First-principles data

Within HSE06 hybrid DFT, rubidium bromide in No. 194 is found to have a calculated least direct gap of 5.47 eV. Experimentally, RbBr (Fm-3m) has an optical gap of 6.6 eV (lowest absorption peak). Within r2SCAN meta-GGA, RuY in No. 221 is found to have a volume of 19.5 Å³ per atom. perovskite potassium cobalt fluoride in No. 221 (element: Co) was studied in r2SCAN+U+V, where its mean U by linear response in r2SCAN equals 6.46 eV and its mean V to the ligands by linear response in r2SCAN equals 1.36 eV. Ir4Li3Rh5 in No. 44 was studied in DFT (PBE), where its density equals 13.20 g/cm³, its energy above competing phases equals -17 meV/atom, its cohesive energy equals 5.40 eV/atom and its states at Fermi level equals 0.78 per eV per atom. Within r2SCAN meta-GGA, 2H-niobium disulfide is found to have a density of 4.23 g/cm³, an energy above competing phases of -23 meV/atom, a cohesive energy of 5.33 eV/atom and a states at Fermi level of 0.48 per eV per atom. Measurements on NbS2 (P63/mmc) find a density of 4.41 g/cm³ (hexagonal). Measurements on NbS2 (phase not stated) find a cohesive energy of 5.68 eV per atom. CoGeRhTi in No. 216 was studied in r2SCAN meta-GGA, where its net moment equals 0.50 μB per atom. Cs2NiTe2 in No. 2 was studied in r2SCAN meta-GGA, where its volume equals 41.5 Å³ per atom. GaLiSe4Sn in No. 82 was studied in DD-RSH-CAM with spin-orbit coupling, where its calculated band gap equals 2.99 eV. Ba2MgP2 in No. 36 was studied in HSE06 hybrid DFT, where its net moment equals 0.00 μB per atom. Br6Cl2Li6Pd in No. 139 was studied in r2SCAN meta-GGA, where its net moment equals 0.00 μB per atom. Within r2SCAN+rVV10, yttrium orthoferrite in No. 62 is found to have a volume of 12.4 Å³ per atom. As measured, it has a volume of 11.19 Å³/atom (diffraction). Within r2SCAN meta-GGA, GdIrSi3 in No. 107 is found to have a density of 8.38 g/cm³, an energy above competing phases of -23 meV/atom, a cohesive energy of 5.86 eV/atom and a states at Fermi level of 0.27 per eV per atom. GaPaPt2 in No. 62 was studied in r2SCAN meta-GGA, where its volume equals 18.8 Å³ per atom. Within r2SCAN meta-GGA, Al2TiZr in No. 123 is found to have a volume of 17.6 Å³ per atom. As3BrHg2 in No. 15 was studied in HSE06 hybrid DFT, where its calculated least direct gap equals 1.83 eV. Li2MnGeO4 in Pc was studied in r2SCAN meta-GGA, where its volume equals 11.2 Å³ per atom.